{"formula": "TiSiN2O", "sg": "Cc", "case": "(010) surface, 11.6 Å film", "xc": "DFT-HSE06", "IP [eV]": 6.03}
{"formula": "B2CoNi(100) surface", "sg": "P2_1/m", "case": "3.7 Å thick film", "xc": "DFT-PBEsol", "surface energy [J/m2]": 2.88}
{"formula": "ordered Ga0.6Al0.4P0.4As0.6(11-20) surface", "sg": "R3m", "case": "8.0 Å thick film", "xc": "DFT-PBE", "E_vac − E_CBM [eV]": 4.09}
{"formula": "cubic tantalum monocarbide(110) surface", "case": "15.7 Å thick film", "expt.": "TaC (Fm-3m): work function 4.38 eV", "xc": "revPBE", "vacuum work function [eV]": 3.92}
{"formula": "Zn5SSe2Te2", "sg": "R3m", "case": "(11-20) surface, 6.1 Å film", "xc": "AM05", "computed minimum vertical band gap [eV]": 2.192}
{"formula": "PbSe4Sn3", "sg": "Pm-3m", "xc": "DFT-PBEsol", "polycrystalline P-wave velocity [km s⁻¹]": 3.782, "polycrystalline shear wave velocity [km s⁻¹]": 2.109, "θ_D^el [K]": 233.7}
{"formula": "Co3Al8", "sg": "C2/m", "case": "neutral Co vacancy (next to 11 Al and 1 Co), 33-atom cell", "xc": "DFT (LDA)", "mean outward relaxation of the nearest neighbours around the defect [Å]": 0.024, "maximum displacement of a host atom from its unrelaxed position [Å]": 0.133}
{"formula": "ZrTa6C7", "sg": "R-3m", "xc": "DFT-r2SCAN", "density of states N(E) averaged over approximately E_F ± 0.4 eV [states/eV per atom]": 0.280}
{"formula": "La2N4O3Si3(100) surface", "sg": "P-42_1m", "case": "11.7 Å thick film", "xc": "DFT-PBEsol", "surface energy [J/m2]": 2.29}
{"formula": "CuAl2-type NiTa2", "sg": "I4/mcm", "xc": "PET-OMat-S (machine-learned potential)", "enthalpy of formation [eV/atom]": -0.24}
{"formula": "LiCdPtSn", "sg": "F-43m", "xc": "DFT-PBEsol", "density of states N(E) averaged over approximately E_F ± 0.2 eV [states/eV per atom]": 0.250, "Fermi-surface average of v_F [10⁵ m/s]": 10.26}
{"formula": "Al5CuMoW", "sg": "P4/mmm", "case": "Ni(Cu) center, 1 out of 4", "xc": "DFT-PBE", "substitution energy [eV]": 0.12}
{"formula": "cubic silicon nitride", "case": "Al(Si) center (6-fold site), 1 out of 12", "xc": "DFT-PBE", "unit-cell edge length a [Å]": 7.817, "average of the 6 shortest interatomic distances from the doping site [Å]": 1.964, "volumetric strain based on volume per atom [%]": 1.129}
{"formula": "ordered Hf0.5Zr0.5Cl4", "sg": "P2", "xc": "DFT (LDA)", "remark": "doubtful: it includes the strain energy of another functional's geometry", "energy of mixing ΔE_mix (reference states: HfCl4 and ZrCl4, both in space group P2/c) [meV per atom]": -0.139}
{"formula": "CdHgCl4", "sg": "C2/m", "xc": "PET-OMat-S+D3(BJ) (machine-learned potential)", "volume [Å^3/atom]": 25.7}
{"formula": "zirconium silicon sulfide(100) surface", "sg": "P4/nmm", "case": "8.9 Å thick film", "xc": "DFT-PBEsol", "vacuum work function [eV]": 4.54}